With DFT-HSE06, we obtain for neutral antisite La on the Rh sublattice (LaRh) in hexagonal RhLa2Si3 (space group P6/mmm, #191) (24-atom supercell, elemental reference states) (remark: doubtful: it includes the strain energy of another functional's geometry) an E_form of 3.90 eV.

Calculations on rhombohedral Ga2InLa4 (space group R-3m, #166) with DFT (LDA) yield a density of states within about 0.2 eV of the Fermi energy of 1.047 states/eV per atom.

Calculations on the (100) surface of WRh3 (space group I4/mmm) (3.8 Å film) with DFT-PBEsol yield a density of states within about 0.2 eV of the Fermi energy of 1.333 states/eV per atom.

Calculations on monoclinic W2VNbSi2C6 (space group Cm, #8) with PET-OMAD-S (machine-learned potential) yield an average volume per atom of 11.8 A^3/atom.

With DFT-r2SCAN, we obtain for a H substitutional on O (HO) (4-fold site) in polar orthorhombic ZrO2 (doped with 6.25% hydrogen) a net μ_spin per cell of 0.999 μB and a highest spin moment of any atom of 0.183 μB.

Calculations on the (100) surface of Al5P2As3 (space group C2) (8.8 Å film) with DFT-HSE06 yield a calculated band gap of 0.77 eV.

Calculations on a (100)-oriented orthorhombic PdRbCsSe2 surface (space group Imm2, #44) (11.5 Å thick film) with rev-vdW-DF2 yield an ionisation energy of 2.69 eV.

With PET-OMat-S (machine-learned potential), we obtain for neutral antisite Si on the C sublattice (SiC) (site 1 of 2) in rhombohedral Si6C (space group R3m, #160) (42-site supercell, μ_Si at the Si-rich limit) an E_form of -0.17 eV.

With DFT-r2SCAN, we obtain for a (10-10)-oriented hexagonal Nb2ScB6 surface (space group P6/mmm, #191) (13.9 Å thick film) a γ_surf of 3.61 J/m^2.

With TM, we obtain for tetragonal Ni2CoIr12 (space group I4/m, #87) a magnetic moment per atom of 0.22 μB/atom.

With rev-vdW-DF2, we obtain for a Sn substitutional on As (SnAs) in skutterudite Ru4LaAs12 (1 of 24 replaced) (remark: doubtful: it includes the strain energy of another functional's geometry) a substitutional energy of 1.08 eV.

Calculations on a neutral Ti monovacancy (v_Ti) (site 3 of 4) in rhombohedral Al2VTi4C3 (space group R3m, #160) (40-atom supercell, elemental reference states) with r2SCAN+D3(BJ)-ATM yield an E_form of 4.85 eV.

Calculations on the (110) surface of Fe5CoNi4 (space group P4/m) (7.9 Å film) with HISS (remark: doubtful: the cells may be in different spin or electronic states, so their differences needn't come from the stated change) yield a density of states within about 0.2 eV of the Fermi energy of 0.151 states/eV per atom, a spin polarization near the Fermi level of 48.25 % and a highest spin moment of any atom of 3.399 μB.

With DFT-PBEsol, we obtain for the (100) surface of Sc5AsTe5 (space group C2/m) (6.0 Å film) a density of states within about 0.2 eV of the Fermi energy of 0.727 states/eV per atom.

Calculations on a (110)-oriented tetragonal ZnCuLa4 surface (space group P4/mmm, #123) (7.9 Å thick film) with DFT-PBEsol yield a calculated band gap of 0.00 eV.

With DFT-r2SCAN, we obtain for a (100)-oriented tetragonal AlAg surface (space group P4/mmm, #123) (12.8 Å thick film) a work function Φ of 4.13 eV.

With DFT-PBEsol, we obtain for orthorhombic InAl3Ga4Mn4 (space group Imm2, #44) a density of states within about 0.4 eV of the Fermi energy of 0.567 states/eV per atom, a spin polarization near the Fermi level of -3.57 %, a polycrystalline shear modulus in the Voigt-Reuss-Hill approximation of 71.06 GPa, a Young's modulus E in the Hill approximation of 174.8 GPa, a Γ-point frequency of the computational cell's topmost phonon branch of 392.1 cm-1 and a highest spin moment of any atom of 1.527 μB.

With DFT-r2SCAN, we obtain for the (001) surface of Nb6Mo5Ge (space group Immm) (6.8 Å film) a density of states within about 0.2 eV of the Fermi energy of 1.108 states/eV per atom.

Calculations on a (110)-oriented cubic PtRhGe surface (space group F-43m, #216) (8.1 Å thick film) with DFT-r2SCAN yield a mean NN distance of 2.456 Å, an extent of the slab's atomic coordinates along the surface normal of 6.220 Å and a separation of the closest pair of atoms of 2.421 Å.

Calculations on a Sc substitutional on Y (ScY) (8-fold site) in orthorhombic Y3SbO7 (space group Cmcm, #63) (1 of 12 replaced) with PET-OMat-S (machine-learned potential) yield a substitutional energy of 1.11 eV.

Calculations on a Zr substitutional on Hf (ZrHf) in monoclinic Nb3Ta3Hf2C8 (space group C2/m, #12) (1 of 4 replaced) with DFT-HSE06 yield a substitutional energy of 0.07 eV.

With PET-OMat-S (machine-learned potential), we obtain for tetragonal Bi2Y2Ba2S (space group I4/mmm, #139) a stiffness matrix element C44 of 8.35 GPa, a Voigt-Reuss-Hill Poisson ratio ν_VRH of 0.311, a longitudinal acoustic velocity (polycrystalline average) of 3.103 km/s, a shear sound speed (polycrystalline) of 1.625 km/s and a Debye temperature from elastic constants of 164.6 K.

Calculations on cubic AlIrRuZr (space group F-43m, #216) with DFT-r2SCAN yield a cell length a of 6.284 Å, a mass per unit volume of 11.01 g/cm^3, a mean NN distance of 2.721 Å and a separation of the closest pair of atoms of 2.721 Å.

With PBEsol+DMFT, we obtain for a neutral N monovacancy (VN) (next to 3 Cr and 3 Ti) in rhombohedral CrTi4CN4 (space group R-3m, #166) (40-site supercell) a largest long-lived d-shell local moment in the paramagnetic state of 2.358 μB and a max. instantaneous d moment of 2.713 μB.

Experimentally, undoped GeS (Pnma) has a band gap of 1.59 eV (single crystal, room-temperature absorption). With HISS, we obtain for a Si substitutional on S (SiS) in orthorhombic GeS (doped with 6.25% silicon) (remark: doubtful) a calculated largest gap near E_F of 0.744 eV.

With r2SCAN+D4, we obtain for a nanosheet of monoclinic Cd2MgCl6 (space group C2/m, #12) (1-layer-thick film) (remark: doubtful: it includes the strain energy of another functional's geometry) an E_f of -1.61 eV/atom.

With DFT-HSE06, we obtain for the (110) surface of Pt5Ni4Cu (space group P4/mmm) (5.7 Å film) a density of states within about 0.2 eV of the Fermi energy of 0.329 states/eV per atom, a spin polarization near the Fermi level of -43.66 % and a highest spin moment of any atom of 1.435 μB.

Calculations on monoclinic Hg3ZnMg6S2Te8 (space group Cm, #8) with DFT-PBEsol yield an average volume per atom of 31.1 A^3/atom.

With GW (G0W0 from r2SCAN), we obtain for monoclinic MoWS2Te2 (space group P2/m, #10) a calculated minimum direct band gap of 1.644 eV.

Calculations on a (11-20)-oriented trigonal Sn2CaTe3 surface (space group P-3m1, #164) (4.5 Å thick film) with DFT-PBEsol yield an ionisation energy of 4.91 eV.

With r2SCAN+rVV10, we obtain for a neutral Mn monovacancy (VMn) (9-fold site) in triclinic Mn2Ca2O2SSe (space group P1, #1) (32-site supercell) a net μ_spin per cell of 3 μB and a highest spin moment of any atom of 4.015 μB.

With DFT-r2SCAN, we obtain for a (010)-oriented monoclinic GaInS2Se surface (space group Cm, #8) (3.8 Å thick film) a γ_surf of 0.34 J/m^2.